Crystal  Symmetry  System  Method  Remark  Result  experiment
tetragonal PtCu  P4/mmm  -  HISS  -  calculated energy gap 0.0 eV  -
cubic Ca6SiGeO2  Fm-3m  -  SevenNet-l3i5 (machine-learned potential)  -  Debye temperature derived from elastic moduli 430.5 K  -
CdZn3Se2Te2  Cm  +3.6% biaxial strain in the (001) plane  Stillinger-Weber (force field)  without LO-TO splitting  highest phonon wavenumber at q = 0 (without LO–TO splitting) 294 1/cm  -
monoclinic VNbTa10  C2/m  -  HSE06  -  formation energy from the elements 0.0 eV per atom  -
trigonal BaLi2Te2  P-3m1  -  PBEsol  -  K0 29 GPa  -
MgHf2B6  P6/mmm  -  MS-B86bl  -  formation energy from the elements -0.7 eV per atom  -
rhombohedral ScCsS2  R-3m  -  B3LYP  -  calculated energy gap 3.0 eV  -
Mg2HfZrAu4  P4/mmm  -  PET-MAD-S 1.6 (machine-learned potential)  -  lowest ω_opt(Γ) (< 0 if imaginary) -35.16 1/cm  -
thortveitite-type scandium pyrogermanate  -  -  HSE06  -  calculated energy gap 6.3 eV  -
tetragonal InY2CaN  P4/mmm  -  SevenNet-0 (machine-learned potential)  without LO-TO splitting  highest phonon wavenumber at q = 0 (without LO–TO splitting) 276 1/cm  -
trigonal Ba3P2O2Se6  P-3m1  +0.75% isotropic strain within the (0001) plane  PBEsol  -  lowest ω_opt(Γ) (< 0 if imaginary) -38.92 1/cm  -
monoclinic Cd2AgCuBa2S5  Cm  +0.75% isotropic strain within the (001) plane  r²SCAN  -  volume 24 Å3/atom  -
rhombohedral B3AlAsSb3  R3m  -  vdW-DF-cx  -  DOS within ~0.2 eV of EF 0.166 states/eV per atom  -
tetragonal SnBeSb2  I-42d  -  rev-vdW-DF2  -  formation energy from the elements 0.0 eV per atom  -
ramsdellite titanium dioxide  -  -1.2% isotropic strain within the (100) plane  PBEsol  -  volume 11 Å3/atom  unstrained TiO2 (Pnma): volume 11.43 Å³/atom (diffraction)
B3 magnesium selenide  -  +1% isotropic strain within the (110) plane  rSCAN  -  calculated energy gap 3.2 eV  unstrained MgSe (zinc blende, F-43m): band gap 4.05 eV (300 K)